Computed values

* Ta3AlC4 in Cmmm: DFT (PBEsol) electronic DOS in a window of about ±0.2 eV centered on the Fermi energy 0.278 states/eV per atom
* RhMn$_{3}$N in Pm-3m, No. 221: DFT (PBE) (remark: doubtful) electronic DOS in a window of about ±0.2 eV centered on the Fermi energy 1.347 states/eV per atom
* AlCo$_{2}$Ti in P4/mmm, No. 123, +3% (110) biaxial strain: DFT (PBE) (remark: doubtful) electronic DOS in a window of about ±0.2 eV centered on the Fermi energy 0.585 states/eV per atom, maximum site-projected spin moment 0.583 μ_B, average in-plane stress (tensile positive) 8.122 GPa [expt.: unstrained AlCo2Ti (Fm-3m): ordered moment 0.35 μB (for Co)]
* GaAuRu$_{2}$ in P4/mmm, No. 123: revPBE electronic DOS in a window of about ±0.2 eV centered on the Fermi energy 1.312 states/eV per atom, average electron speed at the Fermi level 3.083 10⁵ m/s
* CoAuAl6 in P-6m2: RPBE electronic DOS in a window of about ±0.2 eV centered on the Fermi energy 0.570 states/eV per atom
* Al$_{3}$CoPtIr in P4mm, No. 99: DFT-LDA electronic DOS in a window of about ±0.2 eV centered on the Fermi energy 0.385 states/eV per atom
* AgCu2Sn in Amm2: MS2 electronic DOS in a window of about ±0.2 eV centered on the Fermi energy 0.255 states/eV per atom
* Ga3NPAs in P3m1: revTPSS electronic DOS in a window of about ±0.2 eV centered on the Fermi energy 0.088 states/eV per atom